{"compound": "monoclinic samarium orthoniobate", "method": "an optimally tuned hybrid", "remark": "4f levels left out", "theoretical energy gap [eV]": 5.83, "observed": "band gap 4.95 eV (monoclinic fergusonite, powder, UV-vis diffuse reflectance)"}
{"compound": "hexagonal LaP (lanthanum monophosphide)", "space_group": "No. 194", "method": "HSEsol", "V/N [Å³/atom]": 27.2, "observed": "LaP (Fm-3m): volume 27.34 Å³/atom (diffraction)"}
{"compound": "rhombohedral LiAl2B4N", "space_group": "No. 166", "method": "DFT (r2SCAN)", "formation energy [eV per atom]": -0.38}
{"compound": "NaBa3O2", "space_group": "Pmmn", "method": "DFT (r2SCAN)", "density ρ [g/cm^3]": 3.15, "decomposition energy ΔEd (compound minus competing phases) [meV/atom]": 69, "atomisation energy per atom [eV per atom]": 3.95, "Fermi-level density of states [per eV per atom]": 0.30}
{"compound": "monoclinic ScHf5N5", "space_group": "No. 12", "method": "r²SCAN with the coupling to phonons", "r2SCAN Sommerfeld coefficient [mJ/(mol K²)]": 14.29}
{"compound": "rhombohedral FeAuO2(01-12) surface", "space_group": "No. 166", "method": "r²SCAN+U", "E_surf [J/m^2]": 0.76}
{"compound": "cubic Mg2PtAg", "space_group": "No. 225", "method": "r²SCAN+rVV10", "V/N [Å³/atom]": 16.4}
{"compound": "orthorhombic Sn7Ir3O20", "space_group": "No. 65", "method": "DFT (r2SCAN)", "maximum local magnetic moment [μB]": 0.48, "μ0M [T]": 0.00, "E(lowest non-FM order) − E(FM) [meV per magnetic atom]": -1}
{"compound": "trigonal MoAs2Te2", "space_group": "No. 156", "method": "DFT (r2SCAN)", "magnetization M [μB/atom]": 0.00}
{"compound": "orthorhombic Cu7Ag", "space_group": "No. 47", "method": "phonons alone in r²SCAN, at 300 K", "electron MFP at room temperature (r²SCAN, incl. SOC correction if any) [nm]": 37.1, "phonon contribution to the electrical resistivity at room temperature at the r2SCAN level, with any spin-orbit coupling (SOC) correction included [μΩ cm]": 2.09}
{"compound": "α-Ta2C", "space_group": "P-3m1", "method": "r²SCAN, intrinsic part, bands filled at 300 K", "spin Hall conductivity (r2SCAN) [ħ/e S/cm]": -1181, "collinear spin Hall conductivity from r2SCAN with spins parallel to the spin current [ħ/e S/cm]": 78}
{"compound": "half-Heusler NbIrGe", "space_group": "No. 216", "method": "r²SCAN+rVV10", "density ρ [g/cm^3]": 11.16, "decomposition energy ΔEd (compound minus competing phases) [meV/atom]": -172, "atomisation energy per atom [eV per atom]": 6.85}